Computed values

| compound | space group | functional | result | lab value |
|---|---|---|---|---|
| A-type yttrium(III) oxide | P-3m1 | SevenNet-0 (machine-learned potential) | mean atomic volume 14 Å^3/atom | Y2O3 (Ia-3): volume 14.87 Å³/atom (diffraction) |
| AgPt$_5$ | C2/m | DFT-LDA | N(E) within ~0.2 eV of E$_F$ 1.266 states/eV per atom | - |